DFT results

## orthorhombic Li₅PS₄Cl₂ [Amm2], +1.5% axial strain along [010] at fixed cross-section
GW (G0W0@PBE) results
computed smallest direct gap: 4.805 eV

## orthorhombic Cs₂Se₃ [Cmc2₁]
HSE06@PBE results
computed smallest direct gap: 1.552 eV

## rock-salt MgO, +4.5% (111) biaxial strain
GW (G0W0@PBE) results
computed smallest direct gap: 6.016 eV
lab value: unstrained MgO (rock salt, Fm-3m): band gap = 7.7 eV

## monoclinic ZnGeN₂ [P2₁/c], +2% axial strain along [100] at fixed cross-section
HSE06@PBE results
computed smallest direct gap: 2.656 eV
lab value: unstrained ZnGeN2 (orthorhombic, Pna21): band gap = 3.3 eV (direct)

## monoclinic YSc₄AlN₆ [Pm], strained +2.4% in shear between [001] and [010]
HSE results
computed smallest direct gap: 1.153 eV

## tetragonal Sr₂ZrPbO₆ [P4/mmm]
optB88-vdW results
computed smallest direct gap: 2.257 eV

## rhombohedral Zr₃Ge₃N₈ [R3], +2% (0001) biaxial strain
GGA-PBEsol results
computed smallest direct gap: 2.195 eV

## cubic NbFeSb [F-43m], strained +6.75% in shear between [001] and [110]
MS2 results
computed smallest direct gap: 1.361 eV

## cubic SrTiO₃, +1.5% axial strain along [111] at fixed cross-section
GW (G0W0@PBE) results
computed smallest direct gap: 3.662 eV
lab value: unstrained SrTiO3 (perovskite, Pm-3m): smallest direct gap = 3.75 eV (ellipsometry)

## Ga₂Te₂ClI, nanosheet
rSCAN results
computed smallest direct gap: 2.228 eV

## rhombohedral GeS [R3m], +1.5% (0001) biaxial strain
GGA-PBEsol results
computed smallest direct gap: 0.197 eV
lab value: unstrained GeS (Pnma): smallest direct gap = 1.6 eV (single crystal, room-temperature absorption)

## cubic LaCaAlTiO₆ [F-43m]
DFT-LDA results
computed smallest direct gap: 2.928 eV

## paraelectric LiNbO₃ [R-3c], -1% (0001) biaxial strain
HSE06@PBE results
computed smallest direct gap: 4.577 eV
lab value: unstrained LiNbO3 (R3c): smallest direct gap = 4.12 eV (optical absorption)

## rhombohedral PbCaF₄ [R-3m]
PW91 results
computed smallest direct gap: 4.942 eV

## InAl₂GaSe₆, nanosheet, in-plane strain: +3.6%, biaxial
HSE results
computed smallest direct gap: 1.270 eV

## NaCl-type MgTe
HSE06@PBE results
computed smallest direct gap: 3.121 eV
lab value: MgTe (F-43m): band gap = 3.5 eV (quoted in the Experimental column of Table 1)